[PET-OMat-S (machine-learned potential)] MgCdAg2Sc2Te6 in P1: enthalpy of formation = -0.66 eV atom⁻¹
[PET-OMat-S (machine-learned potential)] CuAgSiSe3 in No. 4: v_t (polycrystal) = 1.927 km s⁻¹, Debye temperature Θ_D from the average sound velocity = 225.7 K
[PBEsol+DMFT] ZrTiMn4 in F-43m: largest long-lived d-shell local moment in the paramagnetic state = 0.709 Bohr magnetons, largest unscreened (instantaneous) d-shell local moment = 2.128 Bohr magnetons, mass enhancement factor = 1.697
[HSE] Cs3Au2I in No. 123: computed E_gap = 1.98 eV
[r²SCAN0+SOC] NaTl3Br4 in No. 65, uniaxial strain ε = +3% along [010] (remark: doubtful: the k-points may have missed a band edge, or a crossing of bands): computed E_gap = 3.42 eV
[GGA-PBEsol] MnPd5 in No. 65: computed E_gap = 0.00 eV
[PET-MAD-S 1.6 (machine-learned potential)] MgCuVO4 in No. 63: cell volume per atom = 10.9 Å³/atom
[r²SCAN+D3(BJ)] Sc2Te3 in No. 148: cell volume per atom = 29.8 Å³/atom [experiment: Sc2Te3 (Fddd): volume = 29.41 Å³/atom (298 K, diffraction)]
[GGA-PBEsol] Ag5In in No. 123: bulk resistivity × MFP, c direction = 10.42 10⁻¹⁶ Ω m²
[PBEsol+DMFT] VAuAl in No. 63: largest long-lived d-shell local moment in the paramagnetic state = 2.620 Bohr magnetons, largest unscreened (instantaneous) d-shell local moment = 3.000 Bohr magnetons
[HSE] KCaYF6 in No. 174: v_t (polycrystal) = 3.076 km s⁻¹, Debye temperature Θ_D from the average sound velocity = 430.3 K
[GGA-PBEsol] CuAgZnTiS4 in No. 82: stiffness matrix element C13 = 70.31 GPa, stiffness matrix element C33 = 91.26 GPa, stiffness matrix element C44 = 19.11 GPa, Poisson's ratio (Voigt–Reuss–Hill average) = 0.405, longitudinal sound velocity v_l (polycrystalline) = 4.835 km s⁻¹, v_t (polycrystal) = 1.928 km s⁻¹
[PET-MAD-S 1.6 (machine-learned potential)] MgRhPdZn in No. 216: bulk modulus K = 134 GPa
[B3PW91] CuCd2AlS4 in No. 82, with the lattice vectors of CuHg2AlS4: computed E_g^dir = 2.454 eV
[GGA-PBEsol] PbMgSnTe3 in Imm2: lowest q = 0 optical phonon frequency ν_opt (minus sign if imaginary) = 40.20 cm^-1
[r²SCAN] Y4MgZn in P4/mmm: cell volume per atom = 28.1 Å³/atom